IrRhNiAl3 (P3m1) by MACE-MPA-0 (machine-learned potential) (remark: without LO-TO splitting) => maximum zone-center phonon frequency (no LO-TO splitting) 316 cm⁻¹
wurtzite CdS (P63mc) by PBE (remark: without LO-TO splitting) => maximum zone-center phonon frequency (no LO-TO splitting) 280 cm⁻¹ [experimental value: CdS (F-43m): highest zone-centre phonon 246 cm⁻¹ (film, 4.1 nm, 100 K, in situ resonant Raman)]
VN (P63/mmc), +0.5% biaxial strain in the (0001) plane by PBEsol (remark: without LO-TO splitting) => maximum zone-center phonon frequency (no LO-TO splitting) 717 cm⁻¹
YScInN3 (I4mm) by PET-OMAD-S (machine-learned potential) (remark: without LO-TO splitting) => maximum zone-center phonon frequency (no LO-TO splitting) 583 cm⁻¹
Hg2Zn4Se3Te3 (P3m1) by r2SCAN (remark: without LO-TO splitting) => maximum zone-center phonon frequency (no LO-TO splitting) 229 cm⁻¹
CaHfS3 (P3m1), lattice parameters set to SrHfS3 values by PBE (remark: without LO-TO splitting) => maximum zone-center phonon frequency (no LO-TO splitting) 324 cm⁻¹
zinc blende Sn0.5Ge0.5 by PBEsol (remark: without LO-TO splitting) => maximum zone-center phonon frequency (no LO-TO splitting) 227 cm⁻¹
ordered W0.5Mo0.5Se2, ultrathin sheet by Stillinger-Weber (force field) (remark: without LO-TO splitting) => maximum zone-center phonon frequency (no LO-TO splitting) 392 cm⁻¹